Simulation summary

crystal, space group, case, method, remark, volume per atom [Å3/atom], measured
HfRb₄Se₄, I4̄2m, ε_biax = +1.5% in the (001) plane, MACE-MPA-0 (machine-learned potential), -, 51.5, -
Al₄BGaP₆, Cm, -, DFT-r2SCAN, -, 18.9, -
BCNi₂, P2₁/m, -, DFT-r2SCAN, -, 8.0, -
Fr2KI3, P-3m1, P3m1 order with 17% unlike pairs, DFT-r2SCAN, -, 56.0, -
GeO₆TaY, P312, -, DFT-r2SCAN, -, 12.2, -
CoNiRu₄Ta₂, P4/mmm, -, SevenNet-0 (machine-learned potential), -, 14.1, -
Ni₃S₄Zn, P4̄3m, -, OFR2, -, 16.1, -
monoclinic BaBiO₃, C2/m, uniaxial [001] strain of -1.5%, DFT-PBEsol, -, 16.3, unstrained BaBiO3 (C2/m): volume = 16.51 Å³/atom (diffraction)
Ta2TiSiC4, P3m1, -, AM05, -, 12.7, -
post-perovskite Fe2O3, Cmcm, -2.4% biaxial strain in the (010) plane, DFT-PBEsol, doubtful, 8.4, unstrained Fe2O3 (R-3c): volume = 10.06 Å³/atom (diffraction)
C₆H₆AlIO₂, P1̄, -, SevenNet-0+D3(BJ) (machine-learned potential), -, 11.5, -
Ge₃O₈Sn₅, P4mm, -, rev-vdW-DF2, -, 16.6, -
C₂In₄SSe, I4̄, -, DFT-HSE06, -, 21.3, -
AsCdP, R3m, -, DFT-PBEsol, -, 20.1, -
Co₃Ni₄Pd, C2/m, under 10 GPa, EAM (force field), -, 11.0, -
Ni₃S, C2/m, under 10 GPa, DFT-r2SCAN, -, 11.1, -